Simulation summary

[DD-r²SCANH with spin-orbit coupling] SrSCl (Immm): computed band gap = 4.46 eV
[HSE06] SnIBr (Pnma): computed band gap = 3.05 eV
[HSE06] RhAl31Bi16Sb16 (C2): computed band gap = 0.42 eV
[r²SCAN+rVV10] Li8BiSb2 (Immm): computed band gap = 0.00 eV
[evGW0] Mg4TiN4 (P-1): computed band gap = 3.14 eV
[r²SCAN+rVV10] InAsTe3 (P21/c): computed band gap = 0.74 eV
[evGW0] zinc-blende BP (F-43m): computed band gap = 2.21 eV; vs expt.: band gap 2.0 eV (298 K)
[GW (G₀W₀@r²SCAN)] Ca2MgO3 (P-3m1), start: r²SCAN: computed band gap = 6.94 eV
[G0W0 with spin-orbit coupling] BaGa2SiS6 (P1): computed band gap = 4.33 eV; vs expt.: BaGa2SiS6 (trigonal, R3): band gap 3.75 eV
[HSE06] SnSb2Te3 (P3m1): computed band gap = 0.08 eV
[HSE06] In2HfBr6 (R-3): computed band gap = 3.37 eV
[HSE06] Sc3InS6 (R3): computed band gap = 2.39 eV
[DD-RSH-CAM with spin-orbit coupling] Ba2ZnSe3 (Pnma): computed band gap = 3.03 eV
[HSE06] In5SnSb3Te (C2221): computed band gap = 0.36 eV
[HSE06] GeSe2 (Fdd2): computed band gap = 2.46 eV; vs expt.: GeSe2 (amorphous): optical gap 2.2 eV (optical absorption)
[HSE06] NaPb2IO6 (P2_1/c): computed band gap = 4.37 eV
[r²SCAN+rVV10] CoTe (F-43m): computed band gap = 0.70 eV
[DD-r²SCANH with spin-orbit coupling] Ba2YTaO6 (I4/m): computed band gap = 6.00 eV; vs expt.: Ba2YTaO6 (Fm-3m): band gap 4.6 eV (powder, diffuse reflectance)
[PBE0] La6TaO12 (P-1): computed band gap = 2.81 eV
[HSE06] Gd3CuO6 (Cmc21): computed band gap = 1.94 eV
[r2SCAN] Ni2AlSi (P2_1): computed band gap = 0.00 eV
[HSEsol] Mg8ZrSn7As16 (I-4): computed band gap = 1.54 eV
[r²SCAN0] BiMg8Sc15O32 (R-3m), treated as non-magnetic: computed band gap = 5.13 eV
[an optimally tuned hybrid with spin-orbit coupling] CsBC2F8 (P21/m): computed band gap = 12.07 eV